| crystal | symmetry | theory | result | experiment |
|---|---|---|---|---|
| CrF2 (chromium(II) fluoride) | P2_1/c, No. 14 | revTPSS | lattice constant a 3.622 Å; lattice constant b 4.675 Å; lattice constant c 5.510 Å; cell angle β 120.86 degrees | a = 3.505 Å (diffraction cell quoted from ICSD 31827, on the paper's own axes) |
| YFe3 | R-3m, No. 166 | rVV10 | lattice constant a 5.089 Å; lattice constant c 24.299 Å | a = 5.133, c = 24.6 Å (PuNi3 type) |